Calculated properties

compound & space group & method & remark & highest zone-center phonon [cm⁻¹] & experiment \\
\hline
K2CaZrSe4 & P2/m & r2SCAN+rVV10 & without LO-TO splitting & 244 & - \\
zinc silicate (Zn$_2$SiO$_4$) & I$\bar{4}$2m, no. 121 & DFT (r2SCAN) & without LO-TO splitting & 911 & - \\
Ni2VO3(PO4) & Cm & r2SCAN+U & without LO-TO splitting & 1081 & - \\
In$_7$GeIrO$_8$ & F$\bar{4}$3m, no. 216 & DFT (r2SCAN) & without LO-TO splitting & 708 & - \\
SrGa2Te4 & I422 & r2SCAN+rVV10 & without LO-TO splitting & 236 & - \\
W$_3$MoTe$_6$Se$_2$ & P$\bar{6}$m2, no. 187 & r2SCAN+rVV10 & without LO-TO splitting & 334 & - \\
Bi$_2$Cu$_2$O$_2$TeSe & P4mm, no. 99 & DFT (r2SCAN) & without LO-TO splitting & 396 & - \\
ErZnAsO & P4/nmm & DFT (r2SCAN) & without LO-TO splitting & 526 & - \\
Pd$_3$Tl$_2$S$_2$ & R$\bar{3}$m, no. 166 & DFT (r2SCAN) & without LO-TO splitting & 342 & - \\
K$_4$U$_3$MoO$_{12}$ & I4/mmm, no. 139 & r2SCAN+U & without LO-TO splitting & 801 & - \\
thallium tetrafluoroaluminate (TlAlF$_4$) & C2/c, no. 15 & DFT (r2SCAN) & without LO-TO splitting & 660 & - \\
LaZnAl$_{11}$O$_{19}$ & P6$_3$mc, no. 186 & DFT (r2SCAN) & without LO-TO splitting & 882 & - \\
Cs$_2$TcF$_6$ & P$\bar{3}$m1, no. 164 & DFT (r2SCAN) & without LO-TO splitting & 588 & - \\
cesium hexafluoroarsenate (CsAsF$_6$) & R$\bar{3}$, no. 148 & DFT (r2SCAN) & without LO-TO splitting & 674 & - \\
CaNi2TeO6 & R3 & r2SCAN+U & without LO-TO splitting & 698 & - \\
Cs2AgSbCl6 double perovskite & Fm-3m & r2SCAN+rVV10 & without LO-TO splitting & 279 & highest zone-centre phonon 288 cm⁻¹ (powder, Raman) \\
cubic potassium aluminate & - & DFT (r2SCAN) & has imaginary modes; without LO-TO splitting & 975 & - \\
Ba3(AsO4)2 & R-3m & DFT (r2SCAN) & without LO-TO splitting & 836 & - \\
CaCuP & P6$_3$/mmc, no. 194 & DFT (r2SCAN) & without LO-TO splitting & 301 & - \\
Ga$_2$Se$_2$S & Imm2, no. 44 & r2SCAN+rVV10 & without LO-TO splitting & 390 & - \\
Ba$_2$Cd$_2$As$_3$ & C2/m, no. 12 & r2SCAN+rVV10 & without LO-TO splitting & 234 & - \\
VCoAs & Pnma, no. 62 & PBEsol+U & without LO-TO splitting & 316 & - \\
C$_4$H$_7$ON & P$\bar{1}$, no. 2 & r2SCAN+rVV10 & without LO-TO splitting & 3281 & - \\
RbGaS2 & C2/c & r2SCAN+rVV10 & without LO-TO splitting & 395 & - \\